{"formula": "tetragonal YGa2AlAs4", "sg": "I-42m, no. 121", "xc": "PBEsol", "remark": "without LO-TO splitting", "highest phonon wavenumber at q = 0 (without LO–TO splitting) [cm⁻¹]": 332}
{"formula": "rhombohedral WCl6", "sg": "R-3, no. 148", "xc": "PET-OMAD-S+D3(BJ) (machine-learned potential)", "remark": "without LO-TO splitting", "highest phonon wavenumber at q = 0 (without LO–TO splitting) [cm⁻¹]": 404, "measured": "highest zone-centre phonon = 409 cm⁻¹ (powder, 295 K, FT-Raman)"}